First-principles data

DFT (r2SCAN) gives tetragonal As1 La1 O4 in #141 a V/N of 15.0 Å3/atom. DFT (r2SCAN) gives monoclinic Bi1 O3 Sc1 in #15 an incompressibility of 97 GPa. r2SCAN+rVV10 gives the (0001) surface of GaSiTe in R-3m a surface energy γ of 0.13 J/m². DD-r2SCANH with spin-orbit coupling gives CuInHfS4 in P4122 a difference between the lowest direct and fundamental band gaps (E_dir − Eg) in DD-r2SCANH of 0.00 eV. Experiment gives NaVO3 (C2/c) a formation enthalpy of -274.04 kcal/mol (298 K). DFT (r2SCAN) predicts that alpha-NaVO3 has a formation enthalpy of -2.50 eV per atom. DFT (r2SCAN) gives cubic Al1 Cl6 Cs2 Li1 in #225 a calculated density of 3.31 g/cc, a signed distance to the hull of all other phases (positive above) of 38 meV/atom and a cohesion energy of 3.52 eV per atom. RPBE predicts that the (010) surface of orthorhombic Hg2 In1 Sr1 in #63 (remark: relaxed again to a volume 14% larger than its try's) has a ΔE_CO* (RPBE) of -0.28 eV. r2SCAN+rVV10 gives the (110) surface of half-Heusler LiMgSb a surface energy γ of 0.66 J/m². HSEsol gives MgSi2O5 in Ima2 a theoretical minimum direct band gap of 6.64 eV, a calculated density of 2.80 g/cc and a signed distance to the hull of all other phases (positive above) of 47 meV/atom. the study of a defect in HSE06 (with r2SCAN+rVV10's lattice and size correction) gives the V_I defect in triclinic Cu2 Hf1 I6 in #1 a HSE06 donor ionization energy of 0.60 eV, a HSE06 acceptor ionisation energy of the defect, measured from the top of the valence band of 2.23 eV and a HSE06-calculated depth of the deepest iodine vacancy defect level, measured from the nearer of the VBM and CBM of 0.60 eV. As measured, K3Cu3P2 (R-3m) has a volume of 23.53 Å³/atom (diffraction). DFT (r2SCAN) predicts that K3Cu3P2 in R-3m has a V/N of 23.1 Å3/atom. r2SCAN+rVV10 gives the (101) surface of tetragonal Ag2 Ge1 Mg1 S4 in #82 a surface energy γ of 0.59 J/m². r2SCAN+rVV10 predicts that orthorhombic Ag2 Cs1 S3 Se1 V1 in #33 has a formation enthalpy of -0.80 eV per atom. DFT (r2SCAN) predicts that tetragonal Al2 Ge1 N4 Zn1 in #111 has a net spin moment of 0.00 Bohr magnetons per atom. DFT (r2SCAN) gives hexagonal Hf1 Pd2 Pt6 in #193 a formation enthalpy of -0.51 eV per atom. DFT (r2SCAN) predicts that the (001) surface of ScTaAl2 in P4/mmm has a surface energy γ of 2.07 J/m². r2SCAN+DMFT at 600 K with a fixed double counting, paramagnetic predicts that Ni4Rh in I4/m (double counting: fixed, kelvin: 600) has a band gap of the paramagnetic state from DMFT of 0.0 eV. DFT (r2SCAN) predicts that rock-salt ZrS in Fm-3m has a formation enthalpy of -1.56 eV per atom. DFT (r2SCAN) predicts that orthorhombic Au1 N4 Pd1 Re2 in #47 has a formation enthalpy of 0.23 eV per atom. DFT (r2SCAN) gives Rb3La2AuS4 in R-3m a V/N of 32.4 Å3/atom. DFT (r2SCAN) predicts that Ti2AlC MAX phase in #194 has a formation enthalpy of -0.79 eV per atom. DFT (r2SCAN) gives trigonal C20 Cu1 Hf8 Nb4 S16 Ti20 in #156 a net spin moment of 0.00 Bohr magnetons per atom. DFT (r2SCAN) gives triclinic F2 O4 Sb1 Ta1 in #2 a shear modulus of 62 GPa and an E of 124 GPa. r2SCAN+U predicts that the (001) surface of wadsleyite-type Mn2GeO4 (remark: may be polar) has a surface energy γ of 0.95 J/m².